* In3GaP4 [Cm]: hybrid DFT (HSE06) calculated smallest direct gap 1.540 eV [measured: In0.75Ga0.25P (P63mc): band gap = 1.6 eV (nanostructure, 10 K, photoluminescence assigned to band-to-band emission)]
* corundum-type gallia: HSE06+D3(BJ) calculated smallest direct gap 4.807 eV [measured: smallest direct gap = 5.3 eV (α (corundum))]
* zirconium(IV) chloride (ZrCl4) [#13], shear strain of +2.4% between the [001] and [010] directions: hybrid DFT (HSE06) calculated smallest direct gap 4.875 eV
* ordered Sn0.125Ge0.875S0.25Se0.75 [#6]: LDA (VWN) calculated smallest direct gap 0.800 eV
* alpha-Al2O3 [R-3c]: DFT (LDA) calculated smallest direct gap 6.385 eV [measured: band gap = 9.25 eV (sapphire)]
* ordered Sn0.25Si0.75 [#42]: PBE0 (remark: doubtful: the step to a band edge, which was taken from another method's bands, may not hold here) calculated smallest direct gap 1.486 eV
* Y6TeO12 [#148]: HSE06@PBE calculated smallest direct gap 4.400 eV
* defect chalcopyrite CdGa2Se4 [I-4], +1.5% biaxial strain in the (001) plane: DFT-PBEsol calculated smallest direct gap 1.370 eV [measured: unstrained CdGa2Se4 (I-4): smallest direct gap = 2.43 eV (direct, optical absorption)]
* ordered Mg0.5Zn0.5O [#160]: LAK calculated smallest direct gap 2.104 eV [measured: Mg0.5Zn0.5O (alloy, P63mc): band gap = 4.5 eV (film)]
* NaCl-type lithium bromide: GLLB-SC calculated smallest direct gap 8.320 eV [measured: optical gap = 7.2 eV (lowest absorption peak)]
* Al2SeS [P-6m2]: DFT (LDA) calculated smallest direct gap 2.274 eV
* Sc2In3Al2N7 [R3m]: DFT (r2SCAN) calculated smallest direct gap 2.505 eV
* ordered CdS0.25Se0.25Te0.5 [#6]: hybrid DFT (HSE06) calculated smallest direct gap 0.694 eV
* Y3GaN4 [P3m1], at 16 GPa: DFT (LDA) calculated smallest direct gap 1.086 eV
* CdZn3O4 [Cm]: HSE06@PBE calculated smallest direct gap 1.926 eV [measured: CdZn3O4 (alloy, P63mc): band gap = 2.46 eV (film, near-band-edge luminescence)]
* ordered Cd0.5Zn0.5S0.5Se0.5 [#156], +1.2% equibiaxial strain in (0001): HSE06@PBE calculated smallest direct gap 1.999 eV [measured: Cd0.5Zn0.5S0.5Se0.5 (wurtzite, P63mc): band gap = 2.45 eV (film, 300 K, optical transmission)]
* GeZnO2 [#26]: HSEsol calculated smallest direct gap 3.001 eV
* Na4H3F [#221]: DFT (r2SCAN) calculated smallest direct gap 5.317 eV
* LiSbSe2 [#8], +3% equibiaxial strain in (001): B3LYP (remark: doubtful: the step to a band edge, which was taken from another method's bands, may not hold here) calculated smallest direct gap 0.992 eV
* vacancy-ordered double perovskite rubidium hexabromostannate(IV), at a pressure of 4 GPa: GW (G₀W₀@PBE) calculated smallest direct gap 2.297 eV
* NaGaS2 [#140]: HSE06@PBE calculated smallest direct gap 3.743 eV
* ordered CuGa0.5Al0.5Se2 [#82]: HSEsol calculated smallest direct gap 1.678 eV
* tantalum(V) oxide (Ta2O5) [#65], +2% equibiaxial strain in (100): RPBE calculated smallest direct gap 2.634 eV [measured: unstrained Ta2O5 (Amm2): band gap = 4.0 eV (powder, diffuse reflectance)]
* ordered Cd2PbS2.5Te0.5 [#156]: HSE03 calculated smallest direct gap 1.677 eV